formula, symmetry, system, theory, remark, result, experiment
CsRbLi2I4, Imm2, -2% (100) biaxial strain, LDA, -, computed energy gap 3.36 eV, -
LaNi2As2, P-3m1, keeping the SrNi2As2 lattice, AM05, -, average DOS within approximately ±0.2 eV of the Fermi level 0.675 states/eV per atom, -
Ag2HgSiS2Se2, Fmm2, -, PET-MAD-S 1.6+D3(BJ) (machine-learned potential), -, V/N 23.7 Å³ per atom, -
TiAu5, Cmmm, -, vdW-DF-C09, doubtful: it includes the strain energy of another functional's geometry, formation enthalpy -0.16 eV/atom, -
beta-ZrSi, Cmcm, +2.4% uniaxial strain along [010], AM05, -, V/N 17.5 Å³ per atom, unstrained ZrSi (Cmcm): volume 17.49 Å³/atom (diffraction)
V4NiPd, Cmmm, +3% biaxial strain in the (001) plane, r²SCAN+rVV10, -, average DOS within approximately ±0.2 eV of the Fermi level 1.066 states/eV per atom; E_strain 11.96 meV/atom; average in-plane stress (σxx + σyy)/2 (tensile > 0) 5.125 GPa, -
Ga3InS6, R3, -, SCAN+rVV10, -, electron effective mass m* 0.10 m_e, -
Cs2Cu2Cl2IBr, Amm2, -, GGA-PBEsol, -, formation enthalpy -1.17 eV/atom, -